Calculated properties

Formula & Space group & System & Theory & Atomic volume [A^3/atom] & experiment \\
\hline
orthorhombic TaNb2AsBi2 & Imm2, orthorhombic & - & DFT-HSE06 & 20.8 & - \\
rhombohedral Al2Ga5As4Sb3 & R3m, rhombohedral & - & SevenNet-0 (machine-learned potential) & 26.3 & - \\
LiNbO2 & P63/mmc & +2% biaxial strain in the (10-10) plane & DFT-r2SCAN & 9.8 & unstrained LiNbO2 (P63/mmc): volume = 9.66 Å³/atom (diffraction) \\
PbSn3Te4 & Cmmm & - & revTPSS & 32.3 & - \\